According to r2SCAN meta-GGA, Ba2 O3 Sr1 (#71) has a formation enthalpy of -2.81 eV/atom. At the r2SCAN meta-GGA level, CaTl2Sb2 (R-3m) shows a formation enthalpy of -0.38 eV/atom. According to r2SCAN meta-GGA, Hf1 Ir4 O24 Sr8 Ta3 (#2) has a formation enthalpy of -2.69 eV/atom. At the GGA-PBEsol level, N3 Sc1 Ti5 (#12) shows a formation enthalpy of -1.41 eV/atom. According to r2SCAN meta-GGA, HfCoSi (Pnma) has a formation enthalpy of -0.81 eV/atom. According to r2SCAN+rVV10, Ir1 Ru1 S2 Sb1 Te1 (#4) has a formation enthalpy of -0.53 eV/atom. At the r2SCAN0 level, Mg8WO4(SO4)7 (Cm) shows a formation enthalpy of -2.21 eV/atom. At the r2SCAN meta-GGA level, N1 O1 Ti2 (#141) shows a formation enthalpy of -2.27 eV/atom. At the r2SCAN meta-GGA level, FeNi7N (Pmma) shows a formation enthalpy of 0.00 eV/atom. At the r2SCAN meta-GGA level, N5 Ti5 Zr1 (#8) shows a formation enthalpy of -1.81 eV/atom. At the GGA-PBEsol level, Ge5 N12 Ti16 (#187) shows a formation enthalpy of -1.58 eV/atom. At the r2SCAN meta-GGA level, Cr2B3 (Cmcm) shows a formation enthalpy of -0.37 eV/atom. In experiments on ZnO (P63mc), the formation enthalpy is -1.8 eV/atom (298 K). According to r2SCAN meta-GGA, zinc(II) oxide (#65) has a formation enthalpy of -1.55 eV/atom. According to r2SCAN meta-GGA, B2 Se4 Sr1 (#14) has a formation enthalpy of -0.81 eV/atom. At the r2SCAN+U level, Mg1 Ni1 O2 (#6) shows a formation enthalpy of -1.89 eV/atom. At the r2SCAN meta-GGA level, Au14 Ba13 Bi14 (#164) shows a formation enthalpy of -0.87 eV/atom. At the r2SCAN meta-GGA level, srilankite ZrTi2O6 shows a formation enthalpy of -3.46 eV/atom. Measurements on WO2 (P21/c) find a formation enthalpy of -589.5 kJ/mol (monoclinic, 298 K). According to r2SCAN+U, monoclinic tungsten dioxide has a formation enthalpy of -1.95 eV/atom. According to r2SCAN meta-GGA, Ta3ZnN (Cmcm) has a formation enthalpy of -0.62 eV/atom. At the r2SCANh level, Sr15HgSn8O32 (Pm) shows a formation enthalpy of -2.52 eV/atom. At the r2SCAN+U level, Cu16 Gd7 Hf1 O32 (#1) shows a formation enthalpy of -1.91 eV/atom. According to r2SCAN meta-GGA, K1 La1 O7 V2 (#63) (treated as non-magnetic) has a formation enthalpy of -2.88 eV/atom. As measured, In2 Zr1 (I41/amd) has a formation enthalpy of -114.6 kJ/mol (298 K, drop solution calorimetry in liquid aluminium). At the r2SCAN meta-GGA level, In2 Zr1 (#141) shows a formation enthalpy of -0.40 eV/atom. At the r2SCAN meta-GGA level, Bi2W2O9 (Pbcn) shows a formation enthalpy of -1.99 eV/atom. At the r2SCAN meta-GGA level, HfAs2O7 (Pa-3) shows a formation enthalpy of -2.04 eV/atom. According to r2SCAN+rVV10, Al2 Bi1 Sb1 (#122) has a formation enthalpy of -0.10 eV/atom. Measurements on YOCl (P4/nmm) find a formation enthalpy of -1005 kJ/mol (powder, 298 K, solution calorimetry in 4 N HCl). At the HSEsol level, yttrium oxychloride (#166) shows a formation enthalpy of -3.37 eV/atom. According to GGA-PBEsol, B2 C2 Ca1 (#127) has a formation enthalpy of -0.33 eV/atom. At the r2SCAN+rVV10 level, rhodium(III) sulfate (#148) shows a formation enthalpy of -1.24 eV/atom. According to r2SCAN meta-GGA, Cu2 Er5 Pd2 (#139) has a formation enthalpy of -0.55 eV/atom. At the r2SCAN meta-GGA level, F2 N3 Th1 Y3 (#160) shows a formation enthalpy of -2.50 eV/atom. At the r2SCAN+rVV10 level, Al4 As5 Ga1 (#36) shows a formation enthalpy of -0.57 eV/atom.